Calculated properties

AsCa2NZn (space group P2_1/m, no. 11), Na_Ca defect; the study of a defect (r2SCAN, against HSE06's band edges); defect's formation energy in mid-gap, under the growth that favours it: 0.39 eV
CuMg17Zn9O27 (space group Cm); DFT-r2SCAN; volume: 9.4 Å³/atom
silver plumbite (space group C2/c, no. 15); DFT-HSE06; computed band gap: 2.13 eV
DyPd6Zr (space group P4/mmm, no. 123); DFT-r2SCAN; formation energy: -0.91 eV/atom
Ni5Si2 (space group Cccm), (130) surface; BEEF-vdW, on RPBE's structures; adsorption energy of H by BEEF-vdW: -0.59 eV; adsorption energy of S by BEEF-vdW: -1.72 eV; adsorption energy of H less that of S by BEEF-vdW: 1.12 eV
Zr6TiN8 (space group Fm-3m); DFT-r2SCAN; magnetic moment: 0.00 μB/atom
RbNi5As3 (space group Cmcm); DFT-r2SCAN; formation energy: -0.32 eV/atom
beta-osmium tetraphosphide (space group P-1, no. 2); DFT-HSE06; computed band gap: 2.02 eV [measured: band gap 0.6 eV (h, triclinic, powder, 450 to 500 K, thermal gap, twice the resistivity activation energy, resistivity vs temperature)]
AgGdSe2 (space group R-3m, no. 166), elements: metals; DFT-r2SCAN; energy of the cheapest swap of two unlike atoms: 0.39 eV
Pd3S4Y (space group Pm-3n, no. 223); DFT-r2SCAN; bulk modulus: 116 GPa
SSc6Se5 (space group C2/m, no. 12), (131) surface plane; DFT-r2SCAN; surface energy: 0.59 J/m2
LaCu4 (space group I-4m2); DFT-r2SCAN; mean energy of a set of vacancies: 0.95 eV
GeSe3Tl2 (space group P-1, no. 2); the study of doping limits (r2SCAN+rVV10, against HSE06's band edges); p-type doping limit above the valence-band top: -0.10 eV
Hf2Zr2O (space group P4/mmm), (111) surface; DFT-r2SCAN; work function: 4.25 eV
KC4O3N2H4Br (space group P2_1/c, no. 14); DFT-r2SCAN; volume: 12.9 Å³/atom [measured: volume 12.91 Å³/atom (298 K, diffraction)]
C3Cr2Ti2 (space group R-3m, no. 166); DFT-PBEsol; volume: 9.8 Å³/atom
F4MgSn (space group C2, no. 5), (100) surface plane; r2SCAN+rVV10; semilocal electron affinity: 2.52 eV; semilocal ionisation energy: 6.44 eV
In4S4Sn (space group Pa-3, no. 205); DFT-r2SCAN; magnetic moment: 0.00 μB/atom
CrFe3Zr2 (space group Amm2, no. 38); DFT-r2SCAN; volume: 15.3 Å³/atom
Ga2O5Zn2 (space group P6_3/mmc, no. 194); DFT-r2SCAN; magnetic moment: 0.00 μB/atom
Lu3PdAl3Ge2 (space group P-62m); r2SCAN+rVV10; magnetic moment: 0.00 μB/atom
RbZnP (space group P63/mmc); DFT-r2SCAN; formation energy: -0.55 eV/atom
Cl3InV (space group P6_3cm, no. 185); r2SCAN+rVV10; magnetic moment: 0.00 μB/atom
hydroxyl topaz (Al2H2O6Si) (space group Pna2_1, no. 33); DFT-r2SCAN; density: 3.37 g/cm³; energy above competing phases: 25 meV/atom; cohesive energy: 5.67 eV/atom [measured: Al2H2O6Si (topaz-OH): density 3.37 g/cm³]
N4Nd4Sm (space group C2/m, no. 12); DFT-r2SCAN; formation energy: -1.45 eV/atom
N3O9Yb (space group P2_1/c, no. 14); DFT-r2SCAN; formation energy: -0.93 eV/atom
wurtsalt N2ZnZr; HSE06+D3; formation energy: -1.10 eV/atom
La3O6V (space group Cmc2_1, no. 36); DFT-HSE06 (remark: the magnetic order is undecided); magnetic moment: 0.20 μB/atom
YNbN2 (space group R-3m); DFT-r2SCAN; volume: 12.3 Å³/atom
Ag4TiS4 (space group I-42m); r2SCAN+rVV10; density: 5.52 g/cm³; energy above competing phases: 16 meV/atom; cohesive energy: 3.88 eV/atom
1T-platinum(IV) sulfide; DFT-r2SCAN; magnetic moment: 0.00 μB/atom
As4CdIn4S (space group R3m, no. 160); DFT-r2SCAN; shear modulus: 26 GPa; Young's modulus: 69 GPa